Calculated properties

r2SCAN+U predicts that Mo2Cs3O8 (C2/c, no. 15) (remark: the magnetic order is undecided) has a max. atomic moment of 0.42 μB, a Js of 0.04 T and an E(lowest non-FM order) − E(FM) of 0.0 meV per magnetic atom. r2SCANh gives Ti2PbO5 (Pnma, no. 62) (ISPIN = 1) a calculated minimum vertical gap between the valence and conduction bands of 3.77 eV and a density of 6.12 g/cm3. the study of adsorption in HSE06+D4 (starting from r2SCAN's structures) gives the (0 0 1) surface plane of Be4SrO5 (C2, no. 5) a ΔE_F* (HSE06+D4) of 1.87 eV. r²SCAN gives Y2Au (Pnma) a magnetization M of 0.00 μB/atom. HSE06 gives wurtzite manganese telluride a calculated minimum vertical gap between the valence and conduction bands of 3.10 eV, a calculated SOC-corrected band gap of 2.81 eV, a density of 4.66 g/cm3 and an energy relative to competing phases of -195 meV per atom. When MnTe (P63mc) is measured, the smallest direct gap is 2.7 eV (film, UV-Vis absorption) and the band gap is 2.5 eV (film, 100 nm, Tauc plot from transmittance and reflectance). When MnTe (hexagonal, P63/mmc) is measured, the density is 6.2 g/cm³. r²SCAN gives the (201) surface of Li4CaMg2Si2N6 (C2/m) a surface energy σ of 1.12 J m-2. r2SCAN+rVV10 predicts that Cs2GeSb2 (Ibam, no. 72) has a magnetization M of 0.00 μB/atom. r²SCAN predicts that Mg3AgB4 (P-6m2) has a mean atomic volume of 11.8 Å^3/atom. band alignment (HSE06, as a correction to r2SCAN) gives the (1 0 1) surface plane of LaBO3 (lanthanum borate) (Pnma, no. 62) (against: GaN) a HSE06 CBO vs. GaN of 3.23 eV, a valence-band discontinuity ΔEv seen by holes from GaN (HSE06 hybrid functional) of 0.24 eV and a HSE06 barrier min(Φe, Φh) for injection from GaN at the most stable surface of 0.24 eV. G0W0@r2SCAN (with r2SCAN's spin-orbit coupling added) gives MoWBiKO8 (I-4, no. 82) a minimum vertical band gap from one-shot GW with spin-orbit coupling of 4.51 eV and a calculated energy of the minimum direct gap above Eg in G₀W₀ with SO coupling of 0.40 eV. HSE06 predicts that SrBaTeSe (R3m, no. 160) has a calculated minimum vertical gap between the valence and conduction bands of 2.96 eV and a calculated SOC-corrected band gap of 2.15 eV. r2SCAN+rVV10 gives Cd7MoAs16 (I222, no. 23) a density of 5.82 g/cm3, an energy relative to competing phases of 131 meV per atom and a cohesive energy of 2.70 eV atom⁻¹.